Simulation summary

When hexagonal MnZnTe2 (space group P-6m2, no. 187) is calculated with DFT-LDA, the theoretical band gap Eg is 0.0 eV. Experimentally, MnZnTe2 (alloy, F-43m) has an optical gap of 2.0 eV (UV-vis-NIR absorption edge).
We ran DFT (PBEsol) on trigonal ordered In0.5Al0.5P (space group P3m1, no. 156) and found that its bulk modulus B0 is 76 GPa.
We ran PET-OMat-S (machine-learned potential) on tetragonal ordered In0.5Al0.5N (space group I4_1/amd, no. 141) and found that its ΔHf is -0.3 eV atom⁻¹.
We ran DFT (PBEsol) on GeSi2P4 (space group P21/m) and found that its a is 9.636 angstrom, its lattice parameter b is 3.715 angstrom, its lattice parameter c is 9.826 angstrom, its ρ_calc is 2.736 g cm⁻³, its mean nearest-neighbour distance is 2.263 angstrom and its angle β between the conventional lattice vectors a and c is 119.3 °.
When tetragonal La2CuAl (space group P4/mmm, no. 123) (uniaxial strain ∥ [001]: -1.5%) is calculated with DFT (PBE), the a is 3.689 angstrom, the lattice parameter c is 7.616 angstrom, the ρ_calc is 5.903 g cm⁻³, the mean nearest-neighbour distance is 3.210 angstrom, the minimum distance from La to its nearest neighbors is 3.190 angstrom and the maximum first-shell La–neighbour separation r_max is 3.944 angstrom.
We ran mBJ on laffittite (AgHgAsS3) (+1% equibiaxial strain in (001), other strain components zero) and found that its reciprocal of the direction-averaged inverse hole effective mass is 1.414 m_e.
We ran DFT-LDA on orthorhombic ordered Cd0.5Mg0.5SnO2 (space group Imm2, no. 44) (remark: doubtful: it includes the strain energy of another functional's geometry) and found that its ΔHf is -1.6 eV atom⁻¹.
We ran MEAM (force field) on Pt3Cu (space group Pmmm) (at 7.5 GPa) and found that its cell volume per atom is 14 A^3/atom.
When monoclinic ordered Sn0.125Si0.375Ge0.5 (space group Pm, no. 6) is calculated with GFN1-xTB (tight binding), the theoretical band gap Eg is 0.0 eV.
We ran PBE+D3(BJ) on Ta2NbMoSe8 (space group Imm2) (+1.2% biaxial strain in the (010) plane) and found that its theoretical band gap Eg is 0.0 eV.
When rhombohedral RbSn2As3O12 (space group R-3, no. 148) is calculated with MACE-MPA-0 (machine-learned potential), the ΔHf is -1.6 eV atom⁻¹.
We ran PW91 on SrCd2Si2 (space group P-3m1) and found that its cell volume per atom is 26 A^3/atom.